First-principles data

* orthorhombic Ti$_3$V(010) surface (space group Cmcm), 8.4 Å film: DFT (PBEsol) density of states within about 0.2 eV of the Fermi level 1.577 states/eV per atom
* ThSb, (110)-oriented film, about 11 Å thick, with Gd for the outermost Th: hybrid DFT (HSE06) net magnetic moment 1.99 μB per atom
* monoclinic BiSb$_3$Se$_4$Te$_2$ (space group Cm): PET-OMat-S+D3(BJ) (machine-learned potential) (remark: without LO-TO splitting) highest zone-center phonon frequency 180 cm⁻¹
* triclinic Ga$_3$BNAs$_3$ (space group P1), neutral H at an interstitial site, 32-atom cell, from the pure elements: DFT (r2SCAN) formation energy -0.07 eV
* Tl2Hg3Se4 (space group C2/c), neutral Tl vacancy, 36-atom cell, from the pure elements: DFT (r2SCAN) formation energy 1.81 eV
* hexagonal PtTe$_2$ (space group P6$_3$mc), 2D sheet, 2 layers: DFT (LDA) calculated band gap 0.00 eV [observed: PtTe2 (layered 1T, P-3m1): band gap = 0.5 eV (monolayer, scanning tunneling spectroscopy)]
* hexagonal SrAgSi (space group P6$_3$/mmc), Sr-site K, 1 in 8: DFT (r2SCAN) substitution energy 1.99 eV
* ScPtAgIn (space group F-43m), (110) surface, 11.6 Å film: hybrid DFT (HSE06) (remark: doubtful: it includes the strain energy of another functional's geometry) surface energy 1.13 J/m²
* tetragonal ordered W$_{0.25}$Mo$_{0.75}$Ge$_{1.25}$Si$_{0.75}$ (space group P4mm), neutral Ge-on-Si antisite (next to 1 Ge, 1 Mo, 4 Si and 4 W), 48-atom cell: r2SCAN+SOC density of states within about 0.4 eV of the Fermi level 0.166 states/eV per atom
* cubic PtN$_2$ (space group Pa$\bar{3}$), N-site Ni, 1 in 16: hybrid DFT (HSE06) calculated widest gap near the Fermi level 0.772 eV, calculated gap between filled and empty levels 0.772 eV, net spin moment of the cell 1 μB, largest spin moment on one atom 0.737 μB
* Hf3CrAl3Ge2 (space group P31m), neutral Al vacancy, 27-atom cell, from the pure elements: SCAN+rVV10 (remark: doubtful: it includes the strain energy of another functional's geometry) formation energy 1.69 eV
* TiRuP (space group P-62m), (10-10) surface, 21.5 Å film: hybrid DFT (HSE06) calculated band gap 0.00 eV [observed: bulk TiRuP (P-62m): band gap = 0 eV (a metal, no gap)]